Computed values

According to r2SCAN0, 3R-AgInO2 (on the r2SCAN structure) has a calculated least direct gap of 3.57 eV. In the lab, it shows a smallest direct gap of 3.0 eV (3-layer polytype, powder, diffuse reflectance).
At the revPBE+D3 level, Ce7Ni3 (space group P6_3mc) (remark: it relaxed far from the starting structure) shows a net magnetic moment of 0.00 μB/atom.
At the revTPSS level, zincblende CdS (space group F-43m) shows a bulk modulus of 55 GPa. As measured, CdS (P63mc) has a bulk modulus of 62 GPa.
At the revPBE+D3 level, LaAu (space group Pnma) shows a lattice constant a of 7.386 Å, a lattice constant b of 4.817 Å and a lattice constant c of 5.933 Å. Experiment gives it a = 7.605 Å (single crystal, 295 K, single-crystal X-ray diffraction, on the paper's own axes).
At the r2SCANh level, B3 BeSe (on the r2SCAN structure) shows a calculated least direct gap of 5.61 eV. Experimentally, it has a smallest direct gap of 5.5 eV (zincblende, direct gap at zone centre).
At the LDA level, tetragonal CsO2 (space group I4/mmm) shows a spin moment of O of 0.31 μB.
At the OFR2 level, chalcopyrite ZnSnAs2 shows a lattice constant a of 5.824 Å and a lattice constant c of 11.696 Å. In experiments on it, a = 5.851, c = 11.703 Å (experimental value quoted from earlier work).
At the CAM-B3LYP level, alpha-Cd3P2 (space group P42/nmc) (on the r2SCAN structure) shows a calculated least direct gap of 2.94 eV. In the lab, Cd3P2 (P42/nmc) shows a band gap of 0.55 eV (tetragonal, low (cryogenic) temperature).
At the PBEsol level, wurtzstannite Cu2CdGeS4 shows a volume of 19.4 Å³/atom. Measurements on Cu2CdGeS4 (Pmn21) find a volume of 19.85 Å³/atom (diffraction).
At the optB86b-vdW level, GdPd (space group Cmcm) shows a volume of 22.5 Å³/atom. When it is measured, the volume is 22.41 Å³/atom (diffraction).
According to HSE06, zinc-blende ZnSe (space group F-43m) has an isotropic shear modulus of 29.4 GPa, an isotropic Young's modulus of 76.0 GPa, an isotropic Poisson's ratio of 0.295, an elastic constant C11 of 86.5 GPa, an elastic constant C12 of 49.6 GPa and an elastic constant C13 of 49.6 GPa. When it is measured, the shear modulus is 29.1 GPa, the Young's modulus is 71 GPa (polycrystal), the Poisson's ratio is 0.28 (polycrystal, CVD), the C11 is 90 GPa (cubic) and the C12 is 48.8 GPa (298 K).
According to r2SCANh, RbSc(SeO3)2 (space group P63mc) has a volume of 16.7 Å³/atom. Experiment gives RbSc(SeO3)2 (P63mc) a volume of 16.57 Å³/atom (298 K, diffraction).